Crystal, Symmetry, Case, Functional, Remark, Volume [Å³ per atom], experimental value
Li3NbO4, I4/mmm, P = 1.5 GPa, PET-OMAD-S (machine-learned potential), -, 8.7, "Li3NbO4 (C2/m) at ambient pressure: volume 9.39 Å³/atom (20 K, diffraction)"
OII-HfO2, -, -2% strain applied along the [010] axis, PET-OMat-S (machine-learned potential), -, 9.9, unstrained HfO2 (P21/c): volume 11.53 Å³/atom (diffraction)
Zn2OS, I-42d, -, PBEsol, -, 15.0, -
orthorhombic NiGe, Pnma, -, SevenNet-0 (machine-learned potential), -, 13.6, volume 13.40 Å³/atom (diffraction)
ordered Sn0.125Ge0.75Si0.125, I-4, -, SevenNet-0 (machine-learned potential), -, 24.6, -
Ca2Co3Au, R-3m, -, PBEsol, -, 16.2, -
scheelite-type CaWO4, -, -, HSE06, -, 13.2, "volume 13.02 Å³/atom (298 K, diffraction)"
Nb5Ru, P4/mmm, -0.8% uniaxial strain along [100], HSE06, -, 17.0, -
antifluorite K2Te, -, +3% strain applied along the [001] axis, WC, -, 45.2, unstrained K2Te (Fm-3m): volume 45.15 Å³/atom (diffraction)
SiSSe, C2/m, P = 1 GPa, r2SCAN+D3(BJ), -, 24.6, -
Na4BaSb2, R-3m, -, r2SCAN, -, 31.6, -
Ag2TiSTe2, Cmc21, -, PET-MAD-S 1.6 (machine-learned potential), "doubtful: the cells may differ in a second way, such as a distortion that only some of them made, so their differences needn't come from the stated change", 24.2, -
AgAsSe, Pnma, -, r2SCAN, -, 25.6, -
Al6P5As, Pmm2, -, PET-OMAD-S (machine-learned potential), -, 20.8, -
Sc2CS, P63/mmc, -, PBEsol, -, 14.9, -
MoNi6Zn, P4/mmm, -, HSE06, -, 11.2, -
Ti5Ru, P4/mmm, -, HSE06, -, 16.3, -
Li2ThGeSe4, P2/m, -, HSE06, -, 23.5, -
β-NaFeO2-type MgSiN2, -, -1.2% strain applied along the [100] axis, r2SCAN, -, 10.5, -
GeSi2, P-3m1, P = 0.5 GPa, vdW-DF3-opt2, -, 21.0, -
Ni2Sn, Fd-3m, -, PBEsol, -, 13.6, -
BiN2F5, Immm, -, rVV10, -, 17.7, -
alpha-GeS, -, -, LDA, doubtful: it relaxed to a cell whose proportions differ from the given one's by over 8%, 19.1, volume 20.48 Å³/atom (diffraction)
Fr5HBr4, I4/m, -, PET-MAD-S 1.6 (machine-learned potential), -, 46.7, -